Simulation summary

With AM05, we obtain for Al2 Fe1 La3 O9 [No. 65] (under uniaxial strain of +1.6% in the [010] direction, other dimensions fixed) a density of states within about 0.4 eV of the Fermi level of 0.178 states/eV per atom, a spin polarisation near the Fermi level of -47.15 % and a largest spin moment on one atom of 3.428 μB.
With DFT-r2SCAN, we obtain for Mn2CrGaO6 [R3] a magnetic moment of 0.50 μB/atom.
With GLLB-SC, we obtain for scheelite-type YVO4 (biaxially strained by +1.2% in the (100) plane) a calculated band gap of 4.65 eV. Experiment gives unstrained YVO4 (zircon, I41/amd) a band gap of 3.8 eV (single crystal, optical absorption and reflectance).
Calculations on As1 F1 O1 [No. 9] (at a pressure of 2 GPa) with HSE06+D3 (remark: doubtful: two programs disagree under rVV10) yield a hole mass (harmonic mean over directions) of 1.575 m_e.